Computed values

crystal & symmetry & case & observed & functional & computed minimum direct band gap [eV] \\
\hline
KBe2BO3F2 & R32 & - & optical gap = 9.7 eV (7 K, lowest) & GW (G₀W₀@PBE) & 9.270 \\
Na2CaOF2 & P4/mmm & - & - & GW (G₀W₀@PBEsol) & 4.664 \\
chalcopyrite AgAlSe2 & I-42d & at 3 GPa & AgAlSe2 (I-42d) at ambient pressure: band gap = 2.55 eV & HSE06@PBE & 2.270 \\
GeSnO3 & Amm2 & at 5 GPa & - & HSEsol & 4.274 \\
SnO & - & sheet & - & LDA+SOC & 2.116 \\
ordered W0.25Mo0.75Te2 & Pmm2 & +1.6% biaxial strain in the (010) plane, other dimensions held & - & GW (G₀W₀@PBE) & 1.131 \\
Cs2AgYCl6 & Fm-3m & on the lattice of Cs2NaYCl6 & - & HSE06@PBE & 5.975 \\
ZrSi2O6 & C222 & at 6 GPa & - & LDA & 5.059 \\